[MACE-MPA-0 (machine-learned potential)] In6O (indium oxide) [R-3m, No. 166]: V/N = 32.7 Å3/atom
[SevenNet-0 (machine-learned potential)] HfNF [R-3m, No. 166]: lowest zone-centre optic mode frequency (negative when imaginary) = 95.12 cm⁻¹
[r²SCAN] Y3O2 (yttrium oxide) [R-3m, No. 166], constrained to the Y3N2 lattice: elastic constant C44 = 41.18 GPa, Hill-averaged Poisson ratio = 0.260, longitudinal sound velocity vl (polycrystalline) = 5.167 km/s, vt (polycrystal) = 2.941 km/s, θD^el = 367.9 K
[PET-MAD-S 1.6+D3(BJ) (machine-learned potential)] CH3N3O2S [P-1], at 1.5 GPa: V/N = 10.2 Å3/atom; vs observed: CH3N3O2S (P-1) at ambient pressure: volume = 11.45 Å³/atom (120 K, diffraction)